DFT results

* AgInGeTeS3 (space group P1): PET-OMat-S (machine-learned potential) B0 28 GPa
* LiMnSb (space group P4/nmm): DFT (r2SCAN) (remark: not the ground state) density of states within about 0.2 eV of the Fermi energy 0.262 states/eV per atom, DOS spin polarization near EF -53.77 %, largest single-site spin moment (m_max) 4.569 μ_B
* Mg2Sn3S3Se2 (space group R-3m): rSCAN (remark: doubtful: it includes the strain energy of another functional's geometry) formation energy per atom -0.81 eV/atom
* ordered Ga0.25Al0.75N (space group P-43m), under biaxial strain of -0.75% in the (111) plane: r2SCAN-L theoretical Eg 3.73 eV; vs measured: Ga0.25Al0.75N (alloy, wurtzite, P63mc): band gap 5.25 eV (film, 300 K, deep-UV photoluminescence)
* YBO2Se (space group Cmc21): hybrid DFT (HSE06) V/N 19.5 Å³ per atom
* SrIn2 (space group Imma): r2SCAN+D3(BJ) theoretical Eg 0.00 eV
* GeAs2Te4 (space group R-3m), under biaxial strain of +2.4% in the (0001) plane: evGW0@r2SCAN (remark: doubtful) theoretical Eg 0.31 eV
* Ba3LaO4 (space group C2/m), under biaxial strain of -4.5% in the (001) plane: DFT (r2SCAN) unit-cell parameter a 12.19 angstrom, b 3.634 angstrom, c 6.935 angstrom, ρ 6.771 g/cm3, mean NN distance 2.541 angstrom, shortest La–neighbor distance in the first coordination shell 2.457 angstrom
* AuPdSn (space group Pmn21), on the lattice of AuInSn: hybrid DFT (HSE06) density of states within about 0.4 eV of the Fermi energy 0.449 states/eV per atom
* akimotoite (magnesium metasilicate): hybrid DFT (HSE06) theoretical smallest direct gap 8.300 eV; vs measured: MgSiO3 (enstatite, Pbca): band gap 8.8 eV (300 K, normal-incidence specular reflectance)
* TaPtAl (space group F-43m), -3.6% [110] uniaxial strain: PBEsol on HSE06 bands with spin–orbit coupling p-type carrier mobility at 300 K (orientational average) 1098 cm2/V·s, μp (∥ stress, 300 K) 963.9 cm2/V·s, average hole mobility perpendicular to the stress at 300 K 1166 cm2/V·s
* Ga5N2PSbAs (space group Cm): PET-MAD-S 1.6 (machine-learned potential) B0 86 GPa
* In2Ga2N3Sb (space group R3m): DFT (r2SCAN) V/N 17.3 Å³ per atom
* AgHgPTe4 (space group Pc): r2SCAN+D3(BJ)-ATM theoretical smallest direct gap 0.759 eV
* CuAl (space group Pmmm), lattice fixed to that of PtAl: hybrid DFT (HSE06) (remark: without LO-TO splitting) highest phonon wavenumber at q = 0 (without LO–TO splitting) 200 cm⁻¹
* hafnium germanate (space group I41/amd): MS1 electron band mass 0.45 m_e
* Si7C (space group Amm2), lattice fixed to that of Ge7C: DFT (PBEsol) lowest zone-center optical phonon frequency (negative if imaginary) 116.9 cm⁻¹
* TiPd7 (space group I4/mmm): EAM (force field) elastic tensor component C44 61.22 GPa, νH 0.388, speed of sound (longitudinal, polycrystalline) 4.485 km s⁻¹, vt (polycrystal) 1.919 km s⁻¹, Debye temperature derived from elastic moduli 260.6 K
* indium monobismuthide (space group P4/nmm): RPA@r2SCAN formation energy per atom 0.01 eV/atom
* InVO4 (space group I41/amd): DFT (PBEsol) V/N 12.2 Å³ per atom; vs measured: InVO4 (Cmcm): volume 13.53 Å³/atom (diffraction)
* beta-dizinc pyrophosphate: optB88-vdW+U theoretical Eg 4.60 eV
* copper selenophosphate (space group P-43m): hybrid DFT (HSE06) (remark: doubtful) theoretical smallest direct gap 0.701 eV; vs measured: Cu3PSe4 (Pmn21): band gap 1.35 eV (optical band gap)
* titanium(IV) oxide (space group Fd-3m): DFT (r2SCAN) V/N 24.2 Å³ per atom; vs measured: TiO2 (P42/mnm): volume 10.41 Å³/atom (diffraction)
* Ba2AuCu (space group Amm2): DFT (r2SCAN) dimensionless electron–phonon coupling λel-ph 0.385, 300 K electron mean free path 5.539 nm
* Ti3WPd2 (space group Cmmm), under 1.5 GPa: DFT (PBEsol) density of states within about 0.2 eV of the Fermi energy 0.933 states/eV per atom
* ordered InP0.25As0.25Sb0.5 (space group R3m), under 1 GPa: DFT (PBEsol) V/N 30.0 Å³ per atom
* Ca2Rh3 (space group Immm): WC net spin moment 0.14 μB/atom
* SrGa2O4 (space group C2): DFT (LDA) (remark: doubtful: it includes the strain energy of another functional's geometry) formation energy per atom -2.41 eV/atom
* 10H-carborundum (space group P3m1), -0.5% [0001] uniaxial strain: DFT (r2SCAN) ΔE vs. the undeformed cell 0.459 meV atom⁻¹, axial stress under uniaxial loading (tensile positive) -2.861 GPa
* ordered Ge1.5Si1.5C (space group Cm): PET-OMat-S (machine-learned potential) formation energy per atom 0.26 eV/atom
* Sc3Pb (space group P63/mmc): PET-OMat-S (machine-learned potential) G_Hill 32.80 GPa, E_Hill 82.54 GPa, elastic tensor component C11 96.13 GPa, elastic tensor component C12 40.22 GPa, elastic tensor component C13 34.41 GPa, elastic tensor component C33 101.3 GPa
* stannite-type copper zinc silicon selenide, lattice fixed to that of Cu2ZnGeSe4: DFT (PBEsol) theoretical smallest direct gap 0.261 eV; vs measured: unstrained Cu2ZnSiSe4 (wurtz-stannite, Pmn21): smallest direct gap 2.35 eV (300 K)